crystal & symmetry & system & functional & volume [Å³ per atom] & experiment \\
\hline
Zr4Ge3As4Te & Pmm2 & - & r2SCAN & 19.7 & - \\
Ba2CoNi3Si4 & P-4m2 & - & PBEsol & 18.5 & - \\
Li6CdGe3Te2Se4S4 & C2 & - & r2SCAN & 23.9 & - \\
CaNi9Rh3Ge2As5 & Pm & - & r2SCAN & 14.2 & - \\
Y2Ga2Sb & R-3m & nonmagnetic calculation & r2SCAN & 24.4 & - \\
Mg2As2O7 & P21/c & - & r2SCAN & 12.1 & Mg2As2O7 (C2/m): volume = 11.77 Å³/atom (diffraction) \\
ordered Mg0.75Cd0.25Te & P63/mmc & - & r2SCAN+rVV10 & 26.6 & - \\
Mg2CdS3 & P3m1 & - & r2SCAN & 18.5 & - \\
CsCl-type FeSi & - & - & PBEsol & 10.2 & - \\
MgPt2Sn3 & I-42d & - & PBEsol & 21.4 & - \\
Eu3GaO & Cmcm & - & r2SCAN & 24.3 & - \\
Ru3Zn & Pbcm & - & r2SCAN & 13.6 & - \\